{"compound": "Sc3MoRu4", "space_group": "P4/mmm", "method": "r2SCAN", "volume [Å³ per atom]": 15.9}
{"compound": "ZnInGaTe2S2", "space_group": "P1", "method": "r2SCAN", "volume [Å³ per atom]": 27.3}
{"compound": "ordered Ba0.5Sr0.5", "space_group": "Pm-3m", "method": "r2SCAN", "volume [Å³ per atom]": 60.6}
{"compound": "ZrNbMoIr", "space_group": "F-43m", "method": "PBEsol", "volume [Å³ per atom]": 16.7}
{"compound": "MgZr4InC2", "space_group": "P-6m2", "method": "AM05", "volume [Å³ per atom]": 18.3}
{"compound": "IrPt", "space_group": "Pmma", "method": "LDA", "volume [Å³ per atom]": 14.5}
{"compound": "half-Heusler HfRhBi", "method": "SevenNet-l3i5+D3(BJ) (machine-learned potential)", "volume [Å³ per atom]": 21.5}
{"compound": "TiNiGa", "space_group": "P-62m", "method": "HSE06", "volume [Å³ per atom]": 13.6, "experiment": "volume = 14.08 Å³/atom (diffraction)"}